Computed values

Within HSE06, BeZn3SeTe3 (Amm2) is found to have a computed smallest direct gap of 2.106 eV.
TaRhNi (P63/mmc) was studied in HSE06, where its Voigt–Reuss–Hill shear modulus equals 94.77 GPa, its E_Hill equals 254.2 GPa, its elastic stiffness constant C11 equals 424.8 GPa, its elastic stiffness constant C12 equals 262.7 GPa, its elastic stiffness constant C13 equals 132.2 GPa and its elastic stiffness constant C33 equals 495.4 GPa.
Within HSE06, Al4 Cu1 Ir2 Mo1 (P4mm) is found to have a magnetization M of 0.17 Bohr magnetons per atom.
SnGe2Br6 (C2/m) was studied in GW (G₀W₀@HSE06), where its computed E_g equals 3.21 eV.
Rh4Fe (I4/m) was studied in v2-sregTM (remark: not the ground state), where its magnetization M equals 0.73 Bohr magnetons per atom.
Cs5CuO2Te (P4/mmm) (at 1 GPa) was studied in PBEsol, where its average volume per atom equals 34.6 Å^3/atom.
Br4 Cu2 K1 Li1 (I222) (uniaxially strained by -1% along [010]) was studied in PBEsol+D3, where its average volume per atom equals 24.2 Å^3/atom.
Au1 Cu1 I4 Rb1 Tl1 (C2) (uniaxially strained by -0.5% along [100]) was studied in rev-vdW-DF2, where its average volume per atom equals 38.7 Å^3/atom.
Within r2SCAN, Br1 F2 K1 (P6₃/mmc) is found to have a static relative permittivity of 5.2.
Mg4 Na1 Sb3 (P4/mmm) (at 2 gigapascals) was studied in PBEsol (remark: doubtful: differences from other cells or methods may come from unequal k-meshes, smearings or other settings; without LO-TO splitting), where its highest phonon wavenumber at q = 0 (without LO–TO splitting) equals 283 1/cm.
Ag4Ti2SeSTe4 (Cm) was studied in HSE06, where its enthalpy of formation equals -0.51 eV/atom.
Within SevenNet-l3i5 (machine-learned potential), Zr3BN (R-3) is found to have an elastic stiffness constant C44 of 66.55 GPa, a Voigt-Reuss-Hill Poisson ratio ν_VRH of 0.354, a polycrystalline longitudinal sound velocity of 6.236 km/s, an isotropic aggregate V_S of 2.965 km/s and a Debye temperature from elastic constants of 393.4 K.
Within PBEsol, ScAgZnSn (Pmmm) is found to have an average volume per atom of 18.6 Å^3/atom.
Ag1 Cu1 Ge1 Hg1 S4 (I-4) was studied in LDA, where its bulk modulus equals 79 GPa.
LuMo5 (P4/mmm) (-0.5% uniaxial strain along [100]) was studied in HSE06, where its lowest optical-branch frequency at the BZ center (negative for an imaginary mode) equals 62.25 1/cm.
When MgWO4 (P2/c) is measured, the highest zone-centre phonon is 917 cm⁻¹ (Raman spectroscopy). Within PBEsol, MgWO4 (Cmcm) (remark: without LO-TO splitting) is found to have a highest phonon wavenumber at q = 0 (without LO–TO splitting) of 975 1/cm.
Within PBEsol, Al3 As2 In2 Sb3 (R3m) ((0001)-plane biaxial strain: -3%) is found to have a lowest optical-branch frequency at the BZ center (negative for an imaginary mode) of 31.68 1/cm.
Within DD-RSH-CAM, Mg1 Rb2 Se4 Sn1 (I-4) is found to have a computed E_g of 3.57 eV.
Co1 Pd1 Si1 (F-43m) (in the IrPdSi lattice) was studied in LDA, where its magnetization M equals 0.00 Bohr magnetons per atom.
double perovskite Cs₂NaYI₆ was studied in SevenNet-l3i5 (machine-learned potential), where its average volume per atom equals 47.7 Å^3/atom.
C2 Ge1 Si5 (Amm2) (at 4.5 gigapascals) was studied in r2SCAN (remark: without LO-TO splitting), where its highest phonon wavenumber at q = 0 (without LO–TO splitting) equals 657 1/cm.
Cs1 O3 Rb1 Sn2 (R-3m) was studied in r2SCAN+rVV10, where its computed E_g equals 1.26 eV.
Within r2SCAN, CsLaSe2 (P-3m1) (on the lattice of CsYSe2) is found to have a nearest-neighbor distance averaged over all atoms of 3.114 Å and a mean distance d_avg of the 6 nearest atoms from the La site of 2.972 Å.
Within vdW-DF3-opt2, C1 Ca1 F1 O3 Rb1 (P-6m2) is found to have a Voigt–Reuss–Hill shear modulus of 27.02 GPa, an E_Hill of 70.06 GPa, an elastic stiffness constant C11 of 101.0 GPa, an elastic stiffness constant C12 of 33.71 GPa and an elastic stiffness constant C13 of 34.41 GPa.
Mg1 Se2 Te2 Zn3 (P3m1) was studied in HSE06, where its cell length a equals 4.226 Å, its unit-cell edge length c equals 14.01 Å, its density ρ equals 4.856 g/cm3, its nearest-neighbor distance averaged over all atoms equals 2.553 Å, its shortest Mg–neighbor distance in the first coordination shell equals 2.704 Å and its maximum distance from Mg to its first-shell neighbors equals 2.793 Å.
Al1 H1 S1 (P1) was studied in rVV10 (remark: doubtful: the cell may not be fully relaxed), where its frequency of the highest optical mode at Γ in the computed cell equals 4282 1/cm.
Within HSE06, Br1 Cs1 F2 (C2/m) is found to have a frequency of the highest optical mode at Γ in the computed cell of 473.2 1/cm.
Within PBEsol, In2 N7 Sc3 Y2 (R3m) ((0001)-plane biaxial strain: -3%) (remark: without LO-TO splitting) is found to have a highest phonon wavenumber at q = 0 (without LO–TO splitting) of 637 1/cm.
Au1 Hf1 (P4/nmm) was studied in PBEsol (remark: doubtful), where its average Fermi velocity equals 4.746 10⁵ m/s.
Within r2SCAN, rhombohedral BiAlO₃ (R3c) is found to have a computed E_g of 3.45 eV.
Within PBEsol+DMFT, Mg1 Nb1 Ni2 (P4/mmm) is found to have a computed E_g of 0.00 eV.
As measured, Ti2Se (Pnnm) has a volume of 16.46 Å³/atom (diffraction). Within HSE06, Ti2Se (P63/mmc) is found to have an average volume per atom of 17.2 Å^3/atom.